Simulation summary

At the DFT (PBEsol) level, K1 Na1 O1 (F-43m) (under 5 GPa pressure) shows a V/N of 16.2 Å3/atom. According to DFT (LDA), 1T-TiSe2 (P-3m1) has an elastic stiffness coefficient c13 of 23.79 GPa, an elastic stiffness coefficient c33 of 70.36 GPa and an elastic stiffness coefficient c44 of 22.99 GPa. Measurements on it find a C33 of 39 GPa (trigonal, single crystal, inelastic neutron scattering) and a C44 of 14.3 GPa. At the HSE06@PBE level, Mg2CdZn3O6 (Cm) (-1.5% uniaxial strain along [001]) shows a calculated band-gap energy of 2.83 eV. According to DFT (LDA), rhombohedral KNbO3 (R3m) ((0001) biaxial strain, ε = +2%) (remark: doubtful) has a hole effective mass (harmonic mean over directions) of 1.565 m₀. At the PET-OMat-S (machine-learned potential) level, NiS (P42/mmc) (remark: without LO-TO splitting) shows a highest optical phonon frequency at Γ of 408 cm^-1. When NiS (R3m) is measured, the highest zone-centre phonon is 370 cm⁻¹ (Raman). At the vdW-DF level, S3 Se1 Sn2 (Imm2) (uniaxial [100] strain of -1.2%) (remark: doubtful) shows a hole effective mass (harmonic mean over directions) of 0.557 m₀. At the HSE06@PBE level, Hg1 Mg3 O4 (Cmmm) ((100) biaxial strain, ε = -0.75%) shows a calculated smallest valence-to-conduction band gap at the same k-point of 2.486 eV. At the DFT (PBEsol) level, Mo1 W1 (Cmme) (under 3 GPa pressure) (remark: without LO-TO splitting) shows a highest optical phonon frequency at Γ of 263 cm^-1. According to PBEsol0, Mg2STe (P3m1) (+2.4% biaxial strain in the (11-20) plane) has a calculated smallest valence-to-conduction band gap at the same k-point of 2.614 eV. At the optB86b-vdW level, δ-MoN (P63mc) ((0001) in-plane biaxial strain of +1.6%, no out-of-plane cell relaxation) shows an electronic density of states near the Fermi level (within about 0.4 eV) of 0.388 states/eV per atom. According to DFT (r2SCAN), Ga1 In3 Sb4 (Cm) has a formation energy of -0.21 eV per atom. According to DFT (PBE), V6Co16GeSi6 (Fm-3m) has a formation energy of -0.38 eV per atom.